{"formula": "LuSc2LaO6", "sg": "R3, #146", "xc": "PBEsol", "remark": "without LO-TO splitting", "maximum zone-center phonon frequency (no LO-TO splitting) [cm^-1]": 655}
{"formula": "CuRh", "sg": "Pmma, #51", "case": "+2.4% uniaxial strain along [010]", "xc": "PBE", "cell length a [angstrom]": 4.317, "unit-cell edge length b [angstrom]": 2.750, "length of lattice vector c [angstrom]": 4.496, "density [g cm⁻³]": 10.36, "⟨dNN⟩ [angstrom]": 2.613, "shortest bond length from Cu to its first coordination sphere [angstrom]": 2.606}
{"formula": "NaCd2", "sg": "Fd-3m", "xc": "PBE", "formation energy per atom [eV per atom]": -0.11, "lab value": "NaCd2 (γ): formation enthalpy = -35 kJ/mol"}
{"formula": "skutterudite CoAs3", "sg": "Im-3, #204", "case": "+3% shear strain between [001] and [110]", "xc": "PBE", "strain energy [meV atom⁻¹]": 3.772, "tangential stress [GPa]": 2.279}
{"formula": "B2 RuTi", "xc": "PW91", "remark": "without LO-TO splitting", "maximum zone-center phonon frequency (no LO-TO splitting) [cm^-1]": 218}
{"formula": "AuTeI", "sg": "P21/c, #14", "case": "-1.5% biaxial strain in the (010) plane", "xc": "revPBE+D3(BJ)", "remark": "doubtful: it includes the strain energy of another functional's geometry", "strain energy [meV atom⁻¹]": -1.013}
{"formula": "O3-NaScO2", "sg": "R-3m", "xc": "PBE", "mean atomic volume [A^3/atom]": 12.0, "lab value": "volume = 11.77 Å³/atom (diffraction)"}
{"formula": "Cu5Ni5La2", "sg": "Amm2, #38", "case": "-4.5% biaxial strain in the (001) plane", "xc": "optB88-vdW", "D(E) averaged from about 0.4 eV below to about 0.4 eV above EF [states/eV per atom]": 0.516}
{"formula": "NaInO", "sg": "P4/mmm, #123", "xc": "PBEsol", "D(E) averaged from about 0.2 eV below to about 0.2 eV above EF [states/eV per atom]": 0.223, "Voigt–Reuss–Hill shear modulus [GPa]": 37.88, "aggregate Young's modulus Y (VRH) [GPa]": 91.60, "c11 [GPa]": 73.70, "c12 [GPa]": 26.05, "c13 [GPa]": 22.52}
{"formula": "AlSc5N6", "sg": "P31m, #157", "xc": "PBE", "electron effective mass m* [m₀]": 0.48}
{"formula": "rock-salt HfN", "sg": "Fm-3m", "xc": "r2SCAN", "D(E) averaged from about 0.2 eV below to about 0.2 eV above EF [states/eV per atom]": 0.294, "Fermi velocity averaged over the Fermi surface [10⁵ m/s]": 11.14}
{"formula": "Hf2Au", "sg": "I4/mmm", "xc": "PBEsol", "cell length a [angstrom]": 3.214, "length of lattice vector c [angstrom]": 11.56, "density [g cm⁻³]": 15.40, "⟨dNN⟩ [angstrom]": 2.945, "shortest bond length from Au to its first coordination sphere [angstrom]": 2.945, "maximum distance from Au to its first-shell neighbors [angstrom]": 3.214, "lab value": "a = 3.231, c = 11.606 Å (diffraction)"}
{"formula": "ordered Mg0.5Cd0.5SnP2", "sg": "I-4, #82", "case": "+3% biaxial strain in the (001) plane", "xc": "PBEsol", "cell length a [angstrom]": 6.066, "length of lattice vector c [angstrom]": 11.07, "density [g cm⁻³]": 4.061, "⟨dNN⟩ [angstrom]": 2.540, "shortest bond length from Cd to its first coordination sphere [angstrom]": 2.588, "maximum distance from Cd to its first-shell neighbors [angstrom]": 2.588}
{"formula": "Nd2O2S", "sg": "P-3m1", "xc": "PBEsol", "density [g cm⁻³]": 6.820, "⟨dNN⟩ [angstrom]": 2.431, "cell length a [angstrom]": 3.867, "length of lattice vector c [angstrom]": 6.628, "⟨d⟩ from the S site to its 6 NNs [angstrom]": 2.902, "lab value": "density = 6.22 g/cm³, a = 3.946, c = 6.79 Å (hexagonal)"}
{"formula": "TiEuO2S", "sg": "P4/mmm, #123", "xc": "PBEsol", "magnetization M [μB/atom]": 1.37}
{"formula": "HfMoCN", "sg": "P3m1", "xc": "PBEsol", "lowest zone-center optical phonon frequency (negative if imaginary) [cm^-1]": 125.9}
{"formula": "ordered Sn0.25Ge0.5Si0.25O2", "sg": "Pmmm, #47", "case": "+1% uniaxial strain along [010]", "xc": "PBE", "hole conductivity effective mass (directional harmonic mean) [m₀]": 1.566, "strain energy [meV atom⁻¹]": 1.006, "σ_uniaxial (tensile > 0) [GPa]": 3.583}
{"formula": "Au2CoSn", "sg": "C2/m", "case": "at 0.5 GPa", "xc": "PBEsol", "magnetization M [μB/atom]": 0.44}
{"formula": "dhcp Al", "sg": "P63/mmc", "xc": "r2SCAN", "mean atomic volume [A^3/atom]": 15.9, "lab value": "Al (Fm-3m): volume = 16.60 Å³/atom (diffraction)"}
{"formula": "CrWN2", "sg": "P3m1, #156", "case": "on the lattice of WMoN2", "xc": "LDA", "⟨dNN⟩ [angstrom]": 1.963, "⟨d⟩ from the Cr site to its 4 NNs [angstrom]": 1.903}
{"formula": "Al3P2As", "sg": "P3m1, #156", "case": "-0.8% biaxial strain in the (0001) plane", "xc": "HSE06@PBE", "calculated energy band gap [eV]": 1.95}
{"formula": "cubic TiBaO3", "sg": "Pm-3m, #221", "case": "+1.5% biaxial strain in the (001) plane, other dimensions held", "xc": "GW (G0W0@LDA)", "calculated energy band gap [eV]": 2.99, "lab value": "unstrained TiBaO3 (Pm-3m): band gap = 3.41 eV (thermal gap from high-temperature equilibrium conductivity (above 600 C), conductivity minimum vs PO2)"}
{"formula": "orthorhombic tridymite (SiO2)", "sg": "C2221, #20", "case": "-1% uniaxial strain along [010]", "xc": "Tersoff (force field)", "strain energy [meV atom⁻¹]": 0.434, "σ_uniaxial (tensile > 0) [GPa]": -0.840}
{"formula": "ordered PtGe0.5Si0.5", "sg": "Pmc21, #26", "case": "+1.2% uniaxial strain along [001]", "xc": "PBEsol", "mean atomic volume [A^3/atom]": 15.6}